First-principles data

* rhombohedral In<sub>2</sub>Al<sub>3</sub>As<sub>3</sub>P<sub>2</sub> (R3m): r2SCAN meta-GGA (remark: without LO-TO splitting) maximum zone-center phonon frequency (no LO-TO splitting) 450 cm^-1
* Ba2HgO2Br2 (C2/m), +1.2% uniaxial strain along [001]: r2SCAN meta-GGA (remark: without LO-TO splitting) maximum zone-center phonon frequency (no LO-TO splitting) 584 cm^-1
* rhombohedral RbZn<sub>4</sub>P<sub>2</sub>Bi (R-3m): DFT (PBEsol) (remark: without LO-TO splitting) maximum zone-center phonon frequency (no LO-TO splitting) 310 cm^-1
* trigonal SrBeSbH (P3m1), +1.5% uniaxial strain along [0001]: SOGGA11 (remark: without LO-TO splitting) maximum zone-center phonon frequency (no LO-TO splitting) 1420 cm^-1
* CdGeTeO6 (P312): DFT (PBEsol) (remark: without LO-TO splitting) maximum zone-center phonon frequency (no LO-TO splitting) 684 cm^-1
* CdPbF6 (R-3), +3% biaxial strain in the (0001) plane: DFT-LDA (remark: without LO-TO splitting) maximum zone-center phonon frequency (no LO-TO splitting) 512 cm^-1
* orthorhombic BaPdPt<sub>2</sub>O<sub>6</sub> (Cmmm): r2SCAN meta-GGA (remark: without LO-TO splitting) maximum zone-center phonon frequency (no LO-TO splitting) 675 cm^-1
* trigonal In<sub>5</sub>AlP<sub>6</sub> (P3m1), on the lattice of In5AlAs6: PET-MAD-S 1.6 (machine-learned potential) (remark: without LO-TO splitting) maximum zone-center phonon frequency (no LO-TO splitting) 395 cm^-1
* orthorhombic Ga<sub>6</sub>PSb<sub>5</sub> (Pmm2): r2SCAN meta-GGA (remark: without LO-TO splitting) maximum zone-center phonon frequency (no LO-TO splitting) 338 cm^-1
* CdMg2Se3 (Immm): DFT (PBEsol) (remark: without LO-TO splitting) maximum zone-center phonon frequency (no LO-TO splitting) 232 cm^-1
* cubic RhNiCuIn (F-43m): HSE06 hybrid DFT (remark: without LO-TO splitting) maximum zone-center phonon frequency (no LO-TO splitting) 219 cm^-1
* orthorhombic Al<sub>2</sub>SiO<sub>5</sub> (Cmcm), on the lattice of Al2TiO5: DFT (PBEsol) (remark: without LO-TO splitting) maximum zone-center phonon frequency (no LO-TO splitting) 873 cm^-1
* tetragonal HfZr<sub>2</sub>Pd (P4/mmm): PET-OMat-S (machine-learned potential) (remark: without LO-TO splitting) maximum zone-center phonon frequency (no LO-TO splitting) 175 cm^-1
* tetragonal Li<sub>2</sub>GaAlO<sub>4</sub> (I-4): r2SCAN meta-GGA (remark: without LO-TO splitting) maximum zone-center phonon frequency (no LO-TO splitting) 736 cm^-1
* Mg2HgZnSe4 (R3m): PET-MAD-S 1.6 (machine-learned potential) (remark: without LO-TO splitting) maximum zone-center phonon frequency (no LO-TO splitting) 325 cm^-1
* tetragonal WO<sub>3</sub> (P-42<sub>1</sub>m), +1.5% biaxial strain in the (001) plane, other dimensions held: r2SCAN meta-GGA (remark: without LO-TO splitting) maximum zone-center phonon frequency (no LO-TO splitting) 1025 cm^-1
* monoclinic InGaS<sub>2</sub>Se (Cm), +2.25% biaxial strain in the (001) plane: MACE-MPA-0 (machine-learned potential) (remark: without LO-TO splitting) maximum zone-center phonon frequency (no LO-TO splitting) 305 cm^-1
* cubic Ba<sub>2</sub>RuInO<sub>6</sub> (Fm-3m), +0.5% biaxial strain in the (111) plane: r2SCAN meta-GGA (remark: not the ground state; without LO-TO splitting) maximum zone-center phonon frequency (no LO-TO splitting) 754 cm^-1
* R-Nb<sub>2</sub>O<sub>5</sub>, +5.4% shear strain between [010] and [001]: r2SCAN meta-GGA (remark: without LO-TO splitting) maximum zone-center phonon frequency (no LO-TO splitting) 826 cm^-1; vs measured: unstrained Nb2O5 (N, C2/m): highest zone-centre phonon = 995 cm⁻¹ (298 K)
* cubic PtN<sub>2</sub> (Pa-3), +2.4% biaxial strain in the (001) plane: DFT (PBEsol) (remark: without LO-TO splitting) maximum zone-center phonon frequency (no LO-TO splitting) 880 cm^-1; vs measured: unstrained PtN2 (Pa-3): highest zone-centre phonon = 892 cm⁻¹ (Raman)
* Na2YAgI5Br (P1): PET-OMat-S (machine-learned potential) (remark: without LO-TO splitting) maximum zone-center phonon frequency (no LO-TO splitting) 182 cm^-1
* Ni3S (Cmcm): HSE06 hybrid DFT (remark: without LO-TO splitting) maximum zone-center phonon frequency (no LO-TO splitting) 433 cm^-1
* hexagonal Na<sub>2</sub>Zn<sub>2</sub>GeSn (P-6m2): HSE06 hybrid DFT (remark: without LO-TO splitting) maximum zone-center phonon frequency (no LO-TO splitting) 197 cm^-1
* monoclinic Cs<sub>2</sub>MoO<sub>2</sub>S<sub>2</sub> (C2/c): r2SCAN meta-GGA (remark: without LO-TO splitting) maximum zone-center phonon frequency (no LO-TO splitting) 884 cm^-1
* cubic La<sub>2</sub>AuCu (Fm-3m): BEEF-vdW (remark: without LO-TO splitting) maximum zone-center phonon frequency (no LO-TO splitting) 94 cm^-1
* orthorhombic Ge<sub>3</sub>O<sub>4</sub> (Pbam): r2SCAN meta-GGA (remark: without LO-TO splitting) maximum zone-center phonon frequency (no LO-TO splitting) 699 cm^-1
* cubic AuZnIn (F-43m): DFT (PBEsol) (remark: without LO-TO splitting) maximum zone-center phonon frequency (no LO-TO splitting) 145 cm^-1
* γ-CuTi-type TiAg, +2.4% uniaxial strain along [110], other dimensions held: BEEF-vdW (remark: without LO-TO splitting) maximum zone-center phonon frequency (no LO-TO splitting) 287 cm^-1
* cubic Sr<sub>4</sub>Au<sub>4</sub>BiSb<sub>3</sub> (P-43m): r2SCAN meta-GGA (remark: without LO-TO splitting) maximum zone-center phonon frequency (no LO-TO splitting) 149 cm^-1
* Ta3NbCo4Ge4 (P-43m): HSE06 hybrid DFT (remark: without LO-TO splitting) maximum zone-center phonon frequency (no LO-TO splitting) 325 cm^-1
* cubic PdAl<sub>2</sub> (Fm-3m), +2.25% shear strain between [110] and [001]: PET-MAD-S 1.6 (machine-learned potential) (remark: without LO-TO splitting) maximum zone-center phonon frequency (no LO-TO splitting) 274 cm^-1
* rhombohedral Ge<sub>5</sub>S<sub>3</sub>Se<sub>2</sub> (R-3m): r2SCAN meta-GGA (remark: without LO-TO splitting) maximum zone-center phonon frequency (no LO-TO splitting) 248 cm^-1